{"formula": "hexagonal WSi₂", "xc": "PBE", "a-axis length [Å]": 4.614, "unit-cell parameter c [Å]": 6.646, "ρ_calc [g cm⁻³]": 9.758, "⟨d_NN⟩ [Å]": 2.579, "lab value": "a = 4.614, c = 6.414 Å (CrSi2 type, hexagonal, 300 K), density = 10.12 g/cm³ (CrSi2 type (C40), X-ray density)"}
{"formula": "ordered In₀.₂₅Al₀.₇₅P", "sg": "P3m1", "case": "(112̄0) biaxial strain, ε = +3%", "xc": "rSCAN", "m_h* (harmonic average over directions) [m_0]": 0.363}
{"formula": "MgCd₂ZnS₄", "sg": "Cm", "case": "keeping the MgCd₂ZnSe₄ lattice", "xc": "r²SCAN", "m_h* (harmonic average over directions) [m_0]": 0.460}
{"formula": "ordered Ge₀.₅Sn₀.₅O", "sg": "P4mm", "xc": "rVV10", "m_h* (harmonic average over directions) [m_0]": 1.121}
{"formula": "PbSeO₃", "case": "two-dimensional (2D) nanosheet", "xc": "PBEsol", "m_h* (harmonic average over directions) [m_0]": 1.038}
{"formula": "AlCoO₃", "sg": "Pm3̄m", "xc": "PBEsol", "density of states N(E) averaged over approximately E_F ± 0.2 eV [states/eV per atom]": 0.734, "spin polarization near the Fermi level [%]": -62.09, "largest local magnetic moment (spin contribution) [μB]": 0.681}
{"formula": "Ge", "sg": "P43212", "xc": "PBEsol", "average volume per atom [Å^3/atom]": 20.5, "lab value": "volume = 20.45 Å³/atom (diffraction)"}
{"formula": "C", "case": "two-dimensional (2D) nanosheet", "xc": "r²SCAN", "E_vac − E_F [eV]": 4.27}
{"formula": "Gd₄CuCoO₈", "sg": "Cmmm", "xc": "PBE+U", "formation energy per atom [eV per atom]": -2.90}
{"formula": "ordered W₀.₅Mo₀.₅C", "sg": "Pmm2", "xc": "r²SCAN", "average volume per atom [Å^3/atom]": 10.4}
{"formula": "Cd2Ti2P3Cl3", "sg": "C2/m", "case": "at 6 GPa", "xc": "PET-OMat-S+D3(BJ) (machine-learned potential)", "average volume per atom [Å^3/atom]": 18.2}
{"formula": "Sc2O3", "sg": "R-3c", "case": "-1% uniaxial strain along [0001]", "xc": "CHGNet 0.3.0 (machine-learned potential)", "average volume per atom [Å^3/atom]": 11.9, "lab value": "unstrained Sc2O3 (Ia-3): volume = 11.92 Å³/atom (diffraction)"}
{"formula": "GaAl₅As₆", "sg": "P3m1", "xc": "PBEsol", "ρ_calc [g cm⁻³]": 3.954, "⟨d_NN⟩ [Å]": 2.458, "a-axis length [Å]": 4.017, "unit-cell parameter c [Å]": 19.66, "⟨d⟩ from the As site to its 4 NNs [Å]": 2.459}
{"formula": "TaSbS₅", "sg": "I4mm", "xc": "SevenNet-0 (machine-learned potential)", "remark": "doubtful: it relaxed to a cell whose proportions differ from the given one's by over 8%", "wavenumber of the lowest-lying optical phonon at the Brillouin zone centre (negative if imaginary) [cm⁻¹]": -80.39}
{"formula": "Ag₂CuAl₉", "sg": "P4/mmm", "xc": "PBE", "density of states N(E) averaged over approximately E_F ± 0.4 eV [states/eV per atom]": 0.370}
{"formula": "Sr₂Hf₂Pb₂Bi", "sg": "Cc", "case": "shear strain of +3% between the [001] and [010] directions", "xc": "PBE", "density of states N(E) averaged over approximately E_F ± 0.4 eV [states/eV per atom]": 0.730, "strain energy per atom [meV atom⁻¹]": 1.037, "shear stress τ [GPa]": 0.364}
{"formula": "W₃MoS₂Se₆", "sg": "P3m1", "case": "(0001) biaxial strain, ε = +1.6%", "xc": "PBE+D3(BJ)", "remark": "doubtful: the gap is so narrow that the bands may be inverted", "average electron effective mass [m_0]": 0.69}
{"formula": "YAgSi", "sg": "P6̄2m", "xc": "r²SCAN", "B_0 [GPa]": 94}
{"formula": "ordered MgSe₀.₄Te₀.₆", "sg": "I4̄m2", "xc": "PET-OMAD-S+D3(BJ) (machine-learned potential)", "B_0 [GPa]": 43}
{"formula": "Pd₂AuNiGe₂", "sg": "P6̄m2", "xc": "PBEsol", "ρ_calc [g cm⁻³]": 11.56, "⟨d_NN⟩ [Å]": 2.538, "a-axis length [Å]": 4.242, "unit-cell parameter c [Å]": 5.658, "⟨d⟩ from the Au site to its 3 NNs [Å]": 2.449}
{"formula": "low quartz (SiO₂)", "xc": "PBE", "calculated band gap [eV]": 5.79, "lab value": "band gap = 9.0 eV (quartz, approximate)"}
{"formula": "Co₅Mo₃", "sg": "R32", "xc": "PET-OMat-S (machine-learned potential)", "average volume per atom [Å^3/atom]": 12.5}
{"formula": "hcp Al", "sg": "P63/mmc", "xc": "PBE", "average volume per atom [Å^3/atom]": 16.6, "lab value": "Al (Fm-3m): volume = 16.60 Å³/atom (diffraction)"}
{"formula": "Mg2ZrGeN4", "sg": "Cm", "xc": "optB88-vdW", "formation energy per atom [eV per atom]": -0.82}